DFT (PBEsol) gives GaInAs2 (I-42d) a density of 5.489 g/cc, an average nearest-neighbour interatomic distance of 2.503 Å, a cell parameter a of 5.885 Å, a lattice parameter c of 11.68 Å and an In-site bond length averaged over the 4 nearest neighbours of 2.629 Å. DFT (PBEsol) gives BaPbMo2O8 (I-4, no. 82) a density of 5.931 g/cc, an average nearest-neighbour interatomic distance of 1.923 Å, a cell parameter a of 5.509 Å, a lattice parameter c of 12.26 Å, an average distance between Ba and its 8 nearest neighbours of 2.697 Å and an average distance between Pb and its 8 nearest neighbours of 2.641 Å. DFT (PBEsol) predicts that Ni3CuIn2 (P-6m2, no. 187) has a density of 8.414 g/cc, an average nearest-neighbour interatomic distance of 2.488 Å, a cell parameter a of 5.094 Å, a lattice parameter c of 4.122 Å and a Cu-site bond length averaged over the 6 nearest neighbours of 2.496 Å. DFT (PBEsol) gives HgCdSeTe (Pmm2, no. 25) a density of 6.856 g/cc, an average nearest-neighbour interatomic distance of 2.702 Å, a cell parameter a of 4.473 Å, a cell length b of 4.475 Å, a lattice parameter c of 6.287 Å and a Cd-site bond length averaged over the 4 nearest neighbours of 2.728 Å. DFT (PBEsol) gives Sn5Si3 (P-43m, no. 215) a density of 4.887 g/cc, an average nearest-neighbour interatomic distance of 2.638 Å, a cell parameter a of 6.130 Å, an average distance between Sn and its 4 nearest neighbours of 2.677 Å and an average distance between Si and its 4 nearest neighbours of 2.621 Å. When PdS (tetragonal, P42/m) is measured, the density is 6.6 g/cm³ (298.15 K). DFT (PBEsol) gives PdS (P63/mmc) a density of 7.316 g/cc, an average nearest-neighbour interatomic distance of 2.506 Å, a cell parameter a of 3.583 Å, a lattice parameter c of 5.655 Å and a Pd-site bond length averaged over the 8 nearest neighbours of 2.586 Å. Measurements on MgTiO3 (R-3) find a density of 3.91 g/cm³ (hexagonal) and a = 5.054, c = 13.898 Å (geikielite, ilmenite type, 299 K, X-ray diffraction). DFT (PBEsol) gives geikielite (MgTiO3) (R-3) a density of 3.912 g/cc, an average nearest-neighbour interatomic distance of 1.901 Å, a cell parameter a of 5.050 Å, a lattice parameter c of 13.85 Å and a Ti-site bond length averaged over the 6 nearest neighbours of 1.980 Å. DFT (PBEsol) gives Ba3SrS4 (Pm-3m, no. 221) a density of 4.241 g/cc, an average nearest-neighbour interatomic distance of 3.132 Å, a cell parameter a of 6.264 Å, an average distance between Ba and its 6 nearest neighbours of 3.132 Å and an average distance between Sr and its 6 nearest neighbours of 3.132 Å. Experiment gives NaH (Fm-3m) a density of 1.396 g/cm³ (rock-salt) and a = 4.88 Å (rock salt, X-ray diffraction). DFT (PBEsol) predicts that sodium hydride (Fm-3m, no. 225) has a density of 1.449 g/cc, an average nearest-neighbour interatomic distance of 2.396 Å, a cell parameter a of 4.792 Å and a Na-site bond length averaged over the 6 nearest neighbours of 2.396 Å. Experiment gives Cu3P (Cu3As type, hexagonal) a density of 7.15 g/cm³. DFT (PBEsol) gives Cu3P (P63/mmc) a density of 7.434 g/cc, an average nearest-neighbour interatomic distance of 2.311 Å, a cell parameter a of 4.013 Å, a lattice parameter c of 7.098 Å and a mean radius of the first coordination shell around the copper site of 2.553 Å. When SiC (P63mc) is measured, the density is 3.2 g/cm³ (2H wurtzite, single crystal, X-ray density, X-ray diffraction) and a = 3.082, c = 5.039 Å (α, hexagonal). DFT (PBEsol) gives 2H-silicon carbide (P63mc, no. 186) (starting prototype: wurtzite) a density of 3.214 g/cc, an average nearest-neighbour interatomic distance of 1.884 Å, a cell parameter a of 3.078 Å, a lattice parameter c of 5.051 Å and a minimum distance from Si to any other atom of 1.884 Å. DFT (PBEsol) gives WMoGe (P3m1, no. 156) a density of 12.66 g/cc, an average nearest-neighbour interatomic distance of 2.678 Å, a cell parameter a of 2.898 Å, a lattice parameter c of 6.352 Å and a Ge-site bond length averaged over the 6 nearest neighbours of 2.682 Å. DFT (PBEsol) predicts that TiRuCN (P3m1, no. 156) has a density of 6.498 g/cc, an average nearest-neighbour interatomic distance of 1.934 Å, a cell parameter a of 3.174 Å, a lattice parameter c of 5.126 Å and a Ru-site bond length averaged over the 6 nearest neighbours of 2.388 Å. In experiments on unstrained CaS (oldhamite, cubic, Fm-3m), the density is 2.59 g/cm³. DFT (PBEsol) gives NaCl-type calcium sulfide (-1.2% uniaxial strain parallel to [001]) a density of 2.706 g/cc, an average nearest-neighbour interatomic distance of 2.782 Å, a shortest bond length from Ca to its first coordination sphere of 2.782 Å, a distance from calcium to the furthest atom in its first coordination sphere of 2.821 Å and an average Poisson strain of 0.174 %. Experiment gives SrGaSiH (P3m1) a = 4.188, c = 5.003 Å (diffraction). DFT (PBEsol) gives SrGaSiH (P3m1) a density of 4.280 g/cc, an average nearest-neighbour interatomic distance of 2.097 Å, a cell parameter a of 4.151 Å, a lattice parameter c of 4.848 Å and a Sr-site bond length averaged over the 3 nearest neighbours of 2.434 Å. DFT (PBEsol) predicts that CaMg3S4 (Pm-3m) has a density of 2.664 g/cc, an average nearest-neighbour interatomic distance of 2.659 Å, a cell parameter a of 5.318 Å, an average distance between Ca and its 6 nearest neighbours of 2.659 Å and an average distance between Mg and its 6 nearest neighbours of 2.659 Å.